Rb2CdF2Cl2 [I4/mmm, no. 139], (100) surface plane, thickness t = 4.6 Å | HISS | theoretical E_g (direct): 6.281 eV
NaTaBr6 (sodium tantalum bromide) [C2/m, no. 12] | vdW-DF-cx | theoretical E_g (direct): 1.882 eV
WMoS3Se [C2/m, no. 12], isolated sheet, 1-layer slab | HSEsol | theoretical E_g (direct): 2.104 eV | hole effective mass (harmonic mean over directions): 0.439 m0
Ga3AlPSb3 [P3m1, no. 156], (11-20) surface plane, thickness t = 6.3 Å | HSE | theoretical E_g (direct): 1.016 eV
CsRb2LaF6 (cesium rubidium lanthanum fluoride) [C2/m, no. 12], (010) surface plane, thickness t = 10.5 Å | r2SCAN+SOC | theoretical E_g (direct): 5.755 eV
Hg2ZnSeTe2 [Cm, no. 8], (010) surface plane, thickness t = 8.8 Å | HSE03 | theoretical E_g (direct): 1.494 eV
RbBS2, film with its surfaces parallel to the (11-20) planes, roughly 8 Å in thickness, outermost Rb sites occupied by Cs | sX-LDA | theoretical E_g (direct): 3.302 eV
AuAlS2 (gold aluminum sulfide) [P4_2/m, no. 84], (101) surface plane, thickness t = 12.5 Å | HSE | theoretical E_g (direct): 3.814 eV
FeAs4 (iron arsenide) [C2/m, no. 12] | HSE | theoretical E_g (direct): 0.837 eV
CsAuTe (cesium gold telluride), film with its surfaces parallel to the (001) planes, roughly 14 Å in thickness, outermost Cs sites occupied by K | HSE | theoretical E_g (direct): 1.793 eV
SnGe3 [Imm2], (110) surface, 11.9 Å film, hydrogen-capped | HSE | theoretical E_g (direct): 1.067 eV
VPO5 [P4/nmm, no. 129], isolated sheet, 2 layers thick | optB86b-vdW | theoretical E_g (direct): 1.832 eV
CsHS2O7 [P-1], (001) surface, 8.6 Å film | HSE | theoretical E_g (direct): 6.945 eV
KNaCdSnS4 [I-4, no. 82], (100) surface plane, thickness t = 7.0 Å | GGA-PBEsol | theoretical E_g (direct): 2.104 eV
MgAl2GeN4 [I-42m] | HSE | theoretical E_g (direct): 4.712 eV
Pb2CdSnTe4 (lead cadmium tin telluride) [R3m, no. 160], (11-20) surface plane, thickness t = 8.9 Å | HSE | theoretical E_g (direct): 1.248 eV
BaMgY2O5 [Immm], (100) surface, 5.6 Å film | r²SCAN | theoretical E_g (direct): 2.406 eV
Cd3Se2Te [Imm2, no. 44] | HSE | theoretical E_g (direct): 1.296 eV
PbTi2O5 [Pmmn], (100) surface, 9.3 Å film | HSE | theoretical E_g (direct): 4.096 eV
InGa4P4Sb [Imm2, no. 44], (100) surface plane, thickness t = 7.9 Å | HISS | theoretical E_g (direct): 2.022 eV
Pb2SSe [I4_1/amd, no. 141], (110) surface plane, thickness t = 4.2 Å | HISS+SOC | theoretical E_g (direct): 2.306 eV; vs lab value: bulk PbS0.5Se0.5 (alloy, Fm-3m): band gap 0.33 eV (300 K)
InGa2P2Sb [Imm2, no. 44], (010) surface plane, thickness t = 4.1 Å | r²SCAN | theoretical E_g (direct): 0.725 eV
Ba3In2O4S2 [I4/mmm, no. 139] | HISS | theoretical E_g (direct): 1.912 eV
Be2ZnTe3 (beryllium zinc telluride) [Cc, no. 9], (010) surface plane, thickness t = 18.3 Å | mBEEF | theoretical E_g (direct): 2.621 eV